Simulation summary

rhombohedral MgSrNH (space group R3m, #160) by TPSS → enthalpy of formation -0.53 eV/atom
rhombohedral Ga₃InTe₂Se₂ (space group R3m, #160), +1% biaxial strain in the (0001) plane by HSE06+D3(BJ) → lowest ω_opt(Γ) (< 0 if imaginary) 24.19 cm⁻¹
rhombohedral AlAg₃ (space group R-3m, #166) by r²SCAN → mass density 8.656 g/cm³, average nearest-neighbor distance 2.803 Å, a-axis length 2.909 Å, length of lattice vector c 27.54 Å, average of the 12 shortest interatomic distances from the Ag site 2.889 Å [experiment: AlAg3 (Mn type (cP20), P4332): density 8.7 g/cm³]
orthorhombic Ga₂Rh₄Ba₂AsP (space group Amm2, #38) by r²SCAN → mass density 7.348 g/cm³, average nearest-neighbor distance 2.563 Å, a-axis length 5.868 Å, unit-cell edge length b 5.868 Å, length of lattice vector c 12.23 Å, average bond length from As to its 4 closest atoms 2.422 Å
monoclinic Sc₆Si₂TeSe₃ (space group C2, #5) by r²SCAN → average bond length from Se to its 6 closest atoms 2.792 Å, average bond length from Te to its 6 closest atoms 2.897 Å
orthorhombic molybdenum (Mo) (space group Cccm, #66) by r2SCAN+SOC → near-Fermi-level density of states (DOS, window half-width ≈ 0.2 eV) 1.020 states/eV per atom
zinc-blende ZnS (space group F-43m), +4.5% shear strain between [110] and [001] by r²SCAN → strain energy per atom 6.191 meV per atom, shear component of the stress tensor 2.252 GPa
2H-gallium arsenide, +4.5% shear strain between [0001] and [11-20] by r²SCAN → lowest ω_opt(Γ) (< 0 if imaginary) 60.59 cm⁻¹
monoclinic Nb₂TaTe₆H₃ (space group Cm, #8) by HSE06+D3(BJ) → B0 63 GPa
CuScGeS4 (space group I-4) by r²SCAN → B0 41 GPa
hexagonal LiSrSi (space group P6₃/mmc, #194) by HISS → calculated bandgap 0.00 eV
trigonal TaAl₂C₃ (space group P-3m1, #164), +2% biaxial strain in the (10-10) plane, other dimensions held by HSE06 (remark: without LO-TO splitting) → ω_max(Γ) 682 cm⁻¹
hexagonal krypton (Kr) (space group P6₃/mmc, #194), at 1 GPa by rVV10 (remark: without LO-TO splitting) → ω_max(Γ) 86 cm⁻¹
VCrPt4 (space group Pmmm) by r²SCAN (remark: doubtful) → average volume per atom 14.6 A^3/atom
AuGeBi (space group P3m1) by WC → near-Fermi-level density of states (DOS, window half-width ≈ 0.2 eV) 0.478 states/eV per atom, mean Fermi speed 11.01 10⁵ m/s
tetragonal ZnSrSi (space group I4₁md, #109) by PBEsol → calculated bandgap 0.00 eV
trigonal Ba₃OS₂ (space group P-3m1, #164), +0.8% uniaxial strain along [1-100] by LDA → strain energy per atom 0.229 meV per atom, uniaxial stress (tension positive) 0.397 GPa
PdPtGe (space group F-43m) by MS1 → average volume per atom 16.1 A^3/atom
monoclinic K₄Rb₄Se₃S (space group Pm, #6) by r2SCAN+D3(BJ)-ATM → enthalpy of formation -1.32 eV/atom
rhombohedral ordered Si₀.₅Ge₀.₅ (space group R-3m, #166), +1.5% biaxial strain in the (0001) plane, other dimensions held by HSE06 → calculated minimum direct band gap 1.033 eV
AlB2-type ScB2 (space group P6/mmm) by PBEsol → phonon resistivity ρph perpendicular to c at room temperature 7.255 μΩ cm, phonon resistivity ρph parallel to c at room temperature 8.375 μΩ cm, λ 0.296, electron mean free path at room temperature 14.20 nm [experiment: resistivity 15 μΩ cm (295 K), resistivity 55 μΩ cm]
trigonal Mg₂CaN₂O₈ (space group P-3, #147) by HSE06 → lowest ω_opt(Γ) (< 0 if imaginary) -146.6 cm⁻¹
monoclinic CdCu₂SiSSe₃ (space group Cm, #8), +1.6% uniaxial strain along [100] by HSE06 (remark: without LO-TO splitting) → ω_max(Γ) 473 cm⁻¹
trigonal BiHgLiF₆ (space group P3, #143), +1% uniaxial strain along [0001] by r²SCAN → average volume per atom 12.2 A^3/atom